AM05 run on ordered In₀.₅Al₀.₅N [Pmm2], silicon atom occupying an indium lattice site (site 1 of 2), 1/12 substitution finished: calculated widest gap near the Fermi level = 1.075 eV, calculated gap between filled and empty levels = 0.000 eV [lab value: In0.5Al0.5N (alloy, wurtzite, P63mc): optical gap = 2.56 eV (film, sputtered on sapphire, degenerate n-type 10^20-10^21 cm-3, Burstein-Moss shifted)]
r2SCAN+D3(BJ) run on Ruddlesden-Popper Ba₂ZrO₄ [I4/mmm], strontium atom occupying a barium lattice site, 1/10 substitution finished: calculated widest gap near the Fermi level = 3.651 eV, calculated gap between filled and empty levels = 3.651 eV
OFR2 run on Cu₁₀In₅B₅As₂S₁₈ [P1], dopants close together finished: calculated widest gap near the Fermi level = 1.000 eV, calculated gap between filled and empty levels = 0.000 eV
r2SCAN+D3(BJ)-ATM run on BaSb [P6̄2m], neutral barium vacancy (site 2 of 2), supercell of 36 atoms (remark: doubtful: the moment doesn't fit the electron count, so bands are partly filled on this k-mesh) finished: calculated widest gap near the Fermi level = 0.363 eV, calculated gap between filled and empty levels = 0.000 eV
DSH run on Zn₇S₅Se₂ [Imm2], neutral selenium vacancy, supercell of 28 atoms finished: calculated widest gap near the Fermi level = 2.849 eV, calculated gap between filled and empty levels = 2.849 eV
DFT-HSE06 run on ZnS [Cm] finished: calculated widest gap near the Fermi level = 3.556 eV, calculated gap between filled and empty levels = 3.556 eV [lab value: ZnS (β, zincblende, F-43m): band gap = 3.84 eV]
r2SCAN+D4 run on BeHg₃S₄ [I4̄2m], silver atom occupying a mercury lattice site (site 1 of 2), 1/24 substitution finished: calculated widest gap near the Fermi level = 0.738 eV, calculated gap between filled and empty levels = 0.000 eV
DD-r2SCANH run on wolframite-type indium orthovanadate, arsenic atom occupying an oxygen lattice site (2-fold site), 1/16 substitution finished: calculated widest gap near the Fermi level = 2.291 eV, calculated gap between filled and empty levels = 2.291 eV, net spin moment of the cell = 1 μB, largest spin moment on one atom = 0.853 μB
DFT-HSE06 run on BaScAgS₂Se [Cmcm] finished: calculated widest gap near the Fermi level = 1.952 eV, calculated gap between filled and empty levels = 1.952 eV
DFT-PBEsol run on RbMnCl3 [Pm-3m] finished: calculated widest gap near the Fermi level = 2.370 eV, calculated gap between filled and empty levels = 2.370 eV
DFT (LDA) run on ordered PbSe₀.₅Te₀.₅ [I4₁/amd], neutral lead vacancy, supercell of 32 atoms (remark: doubtful: the moment doesn't fit the electron count, so bands are partly filled on this k-mesh) finished: calculated widest gap near the Fermi level = 0.287 eV, calculated gap between filled and empty levels = 0.000 eV [lab value: undoped PbSe0.5Te0.5 (alloy, Fm-3m): band gap = 0.3 eV (300 K, optical gap)]
DFT-HSE06 run on orthorhombic perovskite scandium orthoaluminate, titanium atom occupying a scandium lattice site, 1/8 substitution (remark: doubtful) finished: calculated widest gap near the Fermi level = 3.124 eV
DFT-r2SCAN run on Zn₂SnGeO₆ [R3], aluminum atom occupying a zinc lattice site (site 2 of 2), 1/8 substitution finished: calculated widest gap near the Fermi level = 1.925 eV, calculated gap between filled and empty levels = 0.000 eV
DFT-r2SCAN run on K₂CaHfSe₄ [P2/m], strontium atom occupying a potassium lattice site (site 2 of 2), 1/8 substitution finished: calculated widest gap near the Fermi level = 1.498 eV, calculated gap between filled and empty levels = 0.000 eV
DFT-HSE06 run on ordered GeS₀.₃₇₅Se₀.₆₂₅ [P1], neutral germanium vacancy (site 1 of 6), supercell of 32 atoms finished: calculated widest gap near the Fermi level = 1.390 eV, calculated gap between filled and empty levels = 0.000 eV
DFT-HSE06 run on alpha-PbO2-type titanium(IV) oxide, gadolinium atom occupying a titanium lattice site, 1/8 substitution finished: calculated widest gap near the Fermi level = 3.090 eV, calculated gap between filled and empty levels = 0.446 eV, net spin moment of the cell = 6 μB, largest spin moment on one atom = 6.819 μB [lab value: TiO2 (Pbcn): optical gap = 3.18 eV (nanostructure, roughly, taken as an indirect gap, at an unstated temperature, by EELS and diffuse reflectance, on a nanocrystalline powder)]
LAK run on YSc2AlN4 [C2/m], neutral Sc vacancy, 32-atom cell (remark: doubtful: the moment doesn't fit the electron count, so bands are partly filled on this k-mesh) finished: calculated widest gap near the Fermi level = 1.073 eV, calculated gap between filled and empty levels = 0.000 eV
LAK run on Ga₂Al₂P₃As [P1], neutral arsenic antisite on the phosphorus site (site 5 of 6), supercell of 32 atoms finished: calculated widest gap near the Fermi level = 2.052 eV, calculated gap between filled and empty levels = 2.052 eV
DFT-HSE06 run on In₃GaPSb₃ [P1], tin atom occupying a phosphorus lattice site, 1/4 substitution finished: calculated widest gap near the Fermi level = 0.390 eV, calculated gap between filled and empty levels = 0.000 eV
DFT-r2SCAN run on Sb₆STe₈, neutral antimony vacancy (site 3 of 3) in a sheet, supercell of 30 atoms finished: calculated widest gap near the Fermi level = 1.005 eV, calculated gap between filled and empty levels = 0.000 eV
r2SCAN50 run on Zn₂VO₄ [Imma] finished: calculated widest gap near the Fermi level = 6.854 eV, calculated gap between filled and empty levels = 6.854 eV, largest spin moment on one atom = 0.867 μB
DFT-HSE06 run on SrRuOsO₆ [P312] (remark: doubtful) finished: calculated widest gap near the Fermi level = 1.365 eV, calculated gap between filled and empty levels = 1.365 eV, largest spin moment on one atom = 2.005 μB
HISS run on YZnPS, nanosheet finished: calculated widest gap near the Fermi level = 2.207 eV, calculated gap between filled and empty levels = 2.207 eV
v2-sregTM run on Sc₃InAl₄N₈ [Pm], oxygen atom occupying a nitrogen lattice site (site 3 of 8), 4.17% O doping finished: calculated widest gap near the Fermi level = 1.920 eV, calculated gap between filled and empty levels = 0.000 eV
BLYP run on hexagonal Na3P [P63/mmc], neutral P vacancy, 24-atom cell finished: calculated widest gap near the Fermi level = 0.775 eV, calculated gap between filled and empty levels = 0.000 eV
optB86b-vdW run on K₄AgAuP₂ [C2/m] finished: calculated widest gap near the Fermi level = 1.060 eV, calculated gap between filled and empty levels = 1.060 eV
DD-PBE0 run on AgAlSiO4 [I-4] finished: calculated widest gap near the Fermi level = 5.607 eV, calculated gap between filled and empty levels = 5.607 eV
optB86b-vdW run on barium nickel trioxide (BaNiO₃) [P6₃mc], palladium atom occupying a nickel lattice site, 1/6 substitution finished: calculated widest gap near the Fermi level = 1.143 eV, calculated gap between filled and empty levels = 1.143 eV
DFT-HSE06 run on Zn5Se3Te2 [R3m] finished: calculated widest gap near the Fermi level = 1.453 eV, calculated gap between filled and empty levels = 1.453 eV
DFT-HSE06 run on potassium lutetium double tungstate (KLuW₂O₈) [C2/c] finished: calculated widest gap near the Fermi level = 5.056 eV, calculated gap between filled and empty levels = 5.056 eV
r2SCAN0 run on Lu2Si2O7 [C2/m], Ru substituting for Si, 1 in 6 finished: calculated widest gap near the Fermi level = 4.263 eV, calculated gap between filled and empty levels = 4.263 eV [lab value: undoped Lu2Si2O7 (C2/m): optical gap = 7.15 eV (10 K, exciton peak in synchrotron VUV luminescence excitation)]
vdW-DF-cx run on BeSnPAs [Cc], boron atom occupying a beryllium lattice site, 1/8 substitution finished: calculated widest gap near the Fermi level = 0.410 eV, calculated gap between filled and empty levels = 0.000 eV